DFT results

LMBJ predicts that a gallium substitutional on aluminum (GaAl) (next to 3 As and 1 P) in orthorhombic Al₆As₅P (C222) (site fraction 1/12) has a theoretical widest gap near the Fermi level of 2.090 eV and a theoretical gap between filled and empty levels of 2.090 eV.
r2SCAN+D3(BJ) gives a neutral vacancy on the carbon sublattice (VC) (site 1 of 2) in orthorhombic C₃N (Cmmm) (32-atom simulation cell) a theoretical widest gap near the Fermi level of 0.360 eV and a theoretical gap between filled and empty levels of 0.360 eV.
DD-RSH-CAM gives CdTe a theoretical widest gap near the Fermi level of 1.769 eV and a theoretical gap between filled and empty levels of 1.769 eV. Measurements on it find a band gap of 1.45 eV (298 K).
HSE12 gives a neutral Pt-on-S antisite in a sheet of PtS2 (36-atom cell) a theoretical widest gap near the Fermi level of 2.738 eV and a theoretical gap between filled and empty levels of 2.738 eV.
HSE06 predicts that a palladium substitutional on zirconium (PdZr) in orthorhombic Te₅Zr (Cmcm) (site fraction 1/6) has a theoretical widest gap near the Fermi level of 0.201 eV and a theoretical gap between filled and empty levels of 0.201 eV. Experiment gives undoped Te5Zr (orthorhombic Cmcm) a band gap of 0.01 eV (single crystal, 2 K, magneto-optical transmission).
r2SCANh predicts that a lead substitutional on potassium (PbK) in monoclinic KLaS₄Si (P2₁) (site fraction 1/4) has a theoretical widest gap near the Fermi level of 2.151 eV, a theoretical gap between filled and empty levels of 1.156 eV, a net spin moment of the cell of 1 μB and a largest spin moment on one atom of 0.255 μB.
HSE06 predicts that Ga8P5Sb3 (R3) has a theoretical widest gap near the Fermi level of 0.245 eV and a theoretical gap between filled and empty levels of 0.245 eV.
HSE06 gives V substituting for W in Mg3WO6 (P21/c) (1 in 4) a theoretical widest gap near the Fermi level of 2.670 eV, a theoretical gap between filled and empty levels of 0.660 eV, a net spin moment of the cell of 1 μB and a largest spin moment on one atom of 0.266 μB.
RS-DDH gives a neutral vacancy on the sulfur sublattice (VS) (site 2 of 3) in trigonal S₃Se₃Te₂Zn₈ (P3m1) (48-atom simulation cell) a theoretical widest gap near the Fermi level of 1.314 eV and a theoretical gap between filled and empty levels of 1.314 eV.
WC gives a neutral phosphorus-on-arsenic antisite (PAs) in orthorhombic AlAs₂B₂P (Imm2) (30-atom simulation cell) a theoretical widest gap near the Fermi level of 0.597 eV and a theoretical gap between filled and empty levels of 0.597 eV.
evGW0@r2SCAN predicts that Zn6SeTe5 (Pm) has a theoretical widest gap near the Fermi level of 2.027 eV and a theoretical gap between filled and empty levels of 2.027 eV.
rev-vdW-DF2 predicts that an iodine substitutional on tellurium (ITe) in trigonal Mo₂SSe₂Te (P3m1) (site fraction 1/4) has a theoretical widest gap near the Fermi level of 0.526 eV and a theoretical gap between filled and empty levels of 0.000 eV.